DFT results

Task: estimate the MS-PBEl result for the (010) face of InSb2Se [No. 2] (7.0 Å slab) (remark: doubtful: it includes the strain energy of another functional's geometry).
Answer: surface energy 0.01 J/m²

Task: estimate the DFT-PBEsol result for Nb2Co12P7 [P-6].
Answer: lattice constant a 8.730 Å and lattice constant c 3.483 Å

Task: estimate the hybrid DFT (HSE06) result for a selenium-on-sulfur substitution (SeS) in La2BiS [No. 166] (x_Se = 25%).
Answer: density of states within about 0.4 eV of the Fermi level 0.374 states/eV per atom

Q: What does hybrid DFT (HSE06) give for the (10-10) surface of MnCoGe [P-62m] (21.0 Å film) (remark: doubtful: it includes the strain energy of another functional's geometry)?
A: The surface energy is 1.57 J/m².

Q: What does PBEsol+D3(BJ) give for the (100) face of silver antimony sulfide [No. 62] (12.3 Å slab)?
A: The theoretical smallest direct gap is 0.581 eV.
Experiment gives bulk AgSbS2 (miargyrite, monoclinic, Cc) a band gap of 1.72 eV (powder, diffuse reflectance spectroscopy).

Q: What does hybrid DFT (HSE06) give for a neutral P vacancy (site 3 of 5) in In5AlNP5 [Cm] (24-atom cell)?
A: The theoretical gap between filled and empty levels is 0.000 eV.

Q: What does r²SCAN+SOC give for a tin-on-arsenic substitution (SnAs) in In6P5As [No. 6] (1 in every 4 substituted) (remark: doubtful: it includes the strain energy of another functional's geometry)?
A: The substitution energy is 1.94 eV.

Task: estimate the DFT-PBEsol result for a gallium-on-antimony substitution (GaSb) (11-fold site) in Li2Sb [No. 190] (1 in every 12 substituted) (remark: doubtful: the moment doesn't fit the electron count, so bands are partly filled on this k-mesh).
Answer: net spin moment of the cell 1.061 μB and largest spin moment on one atom 0.256 μB